{"compound": "RuCoCu2Al6", "space_group": "P3m1", "system": "neutral Al-on-Ru antisite, 40-atom cell, from the pure elements", "method": "SCAN+rVV10", "remark": "doubtful: it includes the strain energy of another functional's geometry", "E_f [eV]": 1.80}
{"compound": "cesium plutonyl chloride (Cs2PuO2Cl4)", "space_group": "No. 12", "system": "(001) surface, 17.7-Å-thick slab", "method": "DFT (PBEsol)", "maximum local spin moment [μB]": 1.641}
{"compound": "Hf4Se", "space_group": "No. 122", "method": "MACE-MPA-0 (machine-learned potential)", "E_form [eV atom⁻¹]": -0.39}
{"compound": "CsMgAgS2", "space_group": "No. 67", "system": "Mg_Ag^0 center, 30-atom supercell", "method": "DFT (PBEsol)", "remark": "doubtful: the moment doesn't fit the electron count, so bands are partly filled on this k-mesh", "net spin magnetization integrated over the cell [μB]": 0.666, "maximum local spin moment [μB]": 0.061}
{"compound": "TaPd2", "system": "(001) film, about 12 Å thick, with Pt for the outermost Pd", "method": "HSE06 hybrid DFT", "WF [eV]": 5.69}
{"compound": "LuCuIn", "space_group": "P-62m", "system": "(10-10) surface, 6.3 Å film", "method": "BEEF-vdW", "remark": "doubtful: it includes the strain energy of another functional's geometry", "surface energy [J/m^2]": 1.34}
{"compound": "La3Sn4Bi", "space_group": "No. 140", "system": "V_Bi^0 center, 32-atom supercell", "method": "r2SCAN+rVV10", "D(E) averaged from about 0.4 eV below to about 0.4 eV above E_F [states/eV per atom]": 0.556}
{"compound": "dicobalt silicide (Co2Si)", "space_group": "No. 62", "method": "r2SCAN meta-GGA", "remark": "doubtful", "atomic volume [Å³ per atom]": 10.4, "experiment": "volume 10.89 Å³/atom (diffraction)"}
{"compound": "CsRbOsO4", "space_group": "I-4", "system": "(100) surface, 6.6 Å film", "method": "r2SCAN meta-GGA", "ionization potential (IP) [eV]": 3.71}
{"compound": "WAlO4", "space_group": "P21/c", "method": "DFT (PBEsol)", "D(E) averaged from about 0.4 eV below to about 0.4 eV above E_F [states/eV per atom]": 0.458}
{"compound": "HfMoN2", "space_group": "No. 149", "system": "Nb_Mo center (site 1 of 3), 1 out of 9", "method": "r2SCAN meta-GGA", "a-axis lattice constant [Å]": 5.129, "cell length c [Å]": 5.776, "average bond length at the dopant site (6 nearest neighbors) [Å]": 2.239, "relative change in volume per atom [%]": 0.536}
{"compound": "Mg4Au5Cu", "space_group": "No. 123", "method": "r2SCAN meta-GGA", "remark": "doubtful: the k-mesh, or the interpolation on it, may be too coarse", "a-axis lattice constant [Å]": 3.247, "cell length c [Å]": 15.97}
{"compound": "UAu2 (10-10) surface", "space_group": "No. 191", "system": "12.4-Å-thick slab", "method": "GAM", "remark": "not the ground state", "magnetic moment [μB/atom]": 1.21}
{"compound": "SrHOBr", "space_group": "No. 186", "method": "DFT (PBEsol)", "reciprocal of the direction-averaged inverse hole effective mass [mₑ]": 1.242, "Voigt–Reuss–Hill shear modulus [GPa]": 14.81, "Young's modulus E in the Hill approximation [GPa]": 39.21, "elastic stiffness constant C11 [GPa]": 65.15, "elastic stiffness constant C12 [GPa]": 30.27}
{"compound": "BaIr2Sn2", "space_group": "No. 129", "method": "rev-vdW-DF2", "remark": "doubtful: it includes the strain energy of another functional's geometry", "E_form [eV atom⁻¹]": -0.45}
{"compound": "BaI2O6", "space_group": "C2/c", "system": "K substituting for Ba, 1 in 4", "method": "PBEsol+D3", "theoretical maximum bandgap in the neighbourhood of the Fermi energy [eV]": 3.394, "theoretical gap between the highest occupied and lowest unoccupied levels [eV]": 0.000}
{"compound": "La5FeAg2", "system": "(010)-oriented film, thickness ≈ 12 Å, indices referred to the ordered cell, Y substituted for the outermost La", "method": "vdW-DF3-opt1", "D(E) averaged from about 0.2 eV below to about 0.2 eV above E_F [states/eV per atom]": 1.082}
{"compound": "Hf3V2Se10", "space_group": "No. 2", "system": "S_Se center (site 4 of 5), 1 out of 20", "method": "r2SCAN+rVV10", "remark": "doubtful: the cells may differ in a second way, such as a distortion that only some of them made, so their differences needn't come from the stated change", "D(E) averaged from about 0.4 eV below to about 0.4 eV above E_F [states/eV per atom]": 0.378, "electron spin polarization in an energy window around E_F [%]": 61.77, "net spin magnetization integrated over the cell [μB]": 4.604, "maximum local spin moment [μB]": 1.539}
{"compound": "Mn4GaAl (100) surface", "space_group": "No. 65", "system": "5.8-Å-thick slab", "method": "DFT (PBEsol)", "remark": "doubtful", "surface energy [J/m^2]": 2.31}
{"compound": "SrH2S2", "space_group": "No. 164", "method": "PET-OMat-S+D3(BJ) (machine-learned potential)", "atomic volume [Å³ per atom]": 21.1}
{"compound": "Fe4Pt3Ni5", "space_group": "No. 6", "system": "V_Ni^0 center (site 3 of 3), 24-atom supercell", "method": "DFT (PBEsol)", "D(E) averaged from about 0.4 eV below to about 0.4 eV above E_F [states/eV per atom]": 1.028, "electron spin polarization in an energy window around E_F [%]": -43.45, "net spin magnetization integrated over the cell [μB]": 30.68, "maximum local spin moment [μB]": 2.909}
{"compound": "zinc(II) selenide (ZnSe)", "space_group": "No. 59", "system": "(010) surface, 6.1-Å-thick slab", "method": "HSE06 hybrid DFT", "theoretical bandgap energy [eV]": 2.86, "experiment": "bulk ZnSe (F-43m): band gap 2.67 eV (300 K, direct)"}
{"compound": "ScBi3S6", "space_group": "No. 11", "system": "V_Sc^0 center, 40-atom supercell", "method": "DFT-LDA", "theoretical maximum bandgap in the neighbourhood of the Fermi energy [eV]": 1.000, "theoretical gap between the highest occupied and lowest unoccupied levels [eV]": 0.000}
{"compound": "YPd2Sn", "space_group": "P63/mmc", "system": "(10-10) surface, 3.9 Å film", "method": "HSE06 hybrid DFT", "theoretical bandgap energy [eV]": 0.00, "experiment": "bulk YPd2Sn (D0_3 (BiF3 type), Fm-3m): band gap 0 eV (a metal, no gap)"}